According to DFT (r2SCAN), Ti2TaMoC4 (space group P63/mmc) has a total magnetic moment per atom of 0.00 Bohr magnetons per atom.
At the DFT (r2SCAN) level, a (0001)-oriented Hg4Hf5N4 surface (space group R-3m) (remark: on (0001), next to Hg) shows an energy barrier for dissociating gaseous H2 on the surface (r²SCAN) of 2 eV, a dissociative chemisorption energy of H2 with fragments on neighbouring sites at the r²SCAN level of 1.50 eV and a transition-state (TS) energy for H2 splitting at the r2SCAN level of 2.00 eV.
At the DFT (r2SCAN) level, Ta19C20 (space group P4/m) shows an E_f of -0.61 eV atom⁻¹.
According to r2SCAN+U+rVV10, Ni4MnRe2As4TeO26 (space group P3) has a compression modulus of 99 GPa.
At the r2SCAN+rVV10 level, TlYMgS3 (space group Cmcm) shows a total magnetic moment per atom of 0.00 Bohr magnetons per atom.
At the DFT (r2SCAN) level, Sc3Ti4WN8 (space group Cm) shows a computed E_gap of 0.00 eV.
At the r2SCANh level, Y4Bi4AuRhSn6O28 (space group P1) shows a computed E_gap of 1.16 eV.
According to DFT (r2SCAN), TiSi2N4 (space group P63/mmc) has a V/N of 10.5 Å³ per atom.
At the DFT (r2SCAN) level, Ta2WB2C2 (space group P-6m2) shows a computed E_gap of 0.00 eV.
According to DFT (r2SCAN), K4V2O7 (space group P212121) has a compression modulus of 30 GPa.
According to DFT (r2SCAN), CuTaS3 (space group P-1) has a shear modulus of 31 GPa and a Young's modulus E of 83 GPa.
According to DFT (r2SCAN), BaAl2ZrO6 (space group C2/c) has a compression modulus of 94 GPa.
At the DFT (r2SCAN) level, CdPtO3 (space group Pnma) shows a total magnetic moment per atom of 0.00 Bohr magnetons per atom.
According to r2SCAN+U, Sc11V4O25 (space group P1) has a compression modulus of 187 GPa.
At the DFT (r2SCAN) level, the (310) surface of BaReO3 (space group Pm-3m) shows a surface energy per unit area of 1.36 J/m².
According to DFT (r2SCAN), a neutral O vacancy defect in NiRh3O8 (space group Fmmm) (O-rich) has an energy of formation of 0.98 eV.
At the DFT (r2SCAN) level, KBa14GdSc16O40 (space group Pm) (remark: the magnetic order is undecided) shows a maximum atomic magnetic moment μ_max of 6.86 Bohr magnetons, a saturation magnetization of 0.07 T and a FM stabilisation energy against the most favourable competing order of 0.0 meV per magnetic atom.
According to hybrid DFT (HSE06), InGaTe3 (space group Cc) has a computed lowest direct bandgap of 1.35 eV.
At the r2SCAN+rVV10 level, a (112)-oriented Ag2MgGeS4 surface (space group I-4) shows a surface energy per unit area of 0.72 J/m².
According to DFT (r2SCAN), NaLiSiB3 (space group P-3m1) has a shear modulus of 22 GPa and a Young's modulus E of 58 GPa.
According to a search for hops corrected in HSE06 (with a learned potential, which alone relaxed some or all structures), Mn5O8 (space group C2/m) (ion: Cu, by: interstitial, directions: 1) has a copper interstitial migration energy along the most favorable pathway (HSE06) of 0.26 eV.
According to the study of doping limits (r2SCAN, against HSE06's band edges), Al3BC3 (space group P-3c1) has an E_pin(p-type) − E_VBM of 0.14 eV, an n-type dopability limit below the conduction-band minimum (CBM) of -0.21 eV and a min(n-type doping limit below CBM, p-type doping limit above VBM) of -0.21 eV.
According to hybrid DFT (HSE06), Mo4SeS7 (space group P63mc) has a computed E_gap of 1.56 eV.
According to a learned potential, on a structure that the potential relaxed and DFT didn't, LiIO4 (space group I-4) has a V_MLIP (MLIP-relaxed geometry, not DFT-relaxed) of 18.21 Å³ per atom, a formation energy from a machine-learning potential on its own relaxed structure without DFT relaxation of -0.712 eV atom⁻¹ and an energy relative to competing phases from a machine-learning potential, on a geometry optimized with the potential but not with DFT of 184 meV/atom. Experiment gives LiIO4 (P21/c) a volume of 14.40 Å³/atom (diffraction).